Crystal  Symmetry  Case  measured  Theory  Remark  Result
Cd2HgZnSe4  Cm, no. 8  -1% (001) biaxial strain  -  DFT-PBE  -  volume 28.0 Å³/atom
Zr2SnGeO8  Cmm2, no. 35  -  -  DFT-PBEsol  doubtful  lattice constant c 6.328 Å; mean distance from the Zr site to its 6 nearest neighbours 2.093 Å
AlBN2  R3m, no. 160  -  -  GW (G₀W₀@PBE)  -  calculated band gap 4.60 eV
GeSc2Te4  -  ultrathin sheet  -  WC  -  hole mass (harmonic mean over directions) 0.256 m_e
HfZr2S6  P-3m1  -3.6% biaxial strain in the (10-10) plane  -  DFT (LDA)  -  lattice constant c 8.266 Å; density 5.989 g/cm³; mean distance to the nearest neighbour 2.483 Å; shortest distance from Hf to its first shell of neighbours 2.467 Å; longest distance from Hf to its first shell of neighbours 2.784 Å; strain normal to the (10-10) plane 2.775 %
K2NbBiO6  R3, no. 146  -  -  MACE-MPA-0 (machine-learned potential)  without LO-TO splitting  top optical phonon 646 cm-1
FePI  Pmn21, no. 31  -  -  SevenNet-0 (machine-learned potential)  -  volume 18.2 Å³/atom
TaW2ReS8  P-6m2  -  -  DFT-PBEsol  -  density of states within about 0.4 eV of the Fermi level 0.374 states/eV per atom; spin polarisation near the Fermi level 9.47 %; largest spin moment on one atom 0.343 μB
Ga3PAs2  P3m1, no. 156  -  -  PBE+D3  -  hole mass (harmonic mean over directions) 0.092 m_e
LaLuTaNbO8  P2, no. 3  +1% (010) biaxial strain  -  DFT-PBEsol  -  mean electron mass 2.33 m_e
GaNbO4  C2/m, no. 12  -  -  SCAN  doubtful  hole mass (harmonic mean over directions) 2.818 m_e
beta-Mn2V2O7  C2/m  +3% uniaxial strain along [100]  unstrained Mn2V2O7 (C2/m): volume 12.85 Å³/atom (diffraction)  DFT-r2SCAN  -  volume 12.6 Å³/atom
Mg2CdZnO4  P3m1, no. 156  -  -  PBE+U  -  calculated band gap 1.01 eV
Sn2C  P3m1  -  -  DFT-PBEsol  -  density 6.834 g/cm³; mean distance to the nearest neighbour 2.311 Å; lattice constant a 3.504 Å; lattice constant c 22.80 Å; mean distance from the Sn site to its first shell of neighbours 2.511 Å
CuPt-ordered InGaSb2  -  -  -  r2SCAN+D3(BJ)  -  volume 31.5 Å³/atom
Hg7SSe6  Imm2, no. 44  -  -  MACE-MPA-0 (machine-learned potential)  -  lowest optical phonon at the zone centre (negative if imaginary) 17.38 cm⁻¹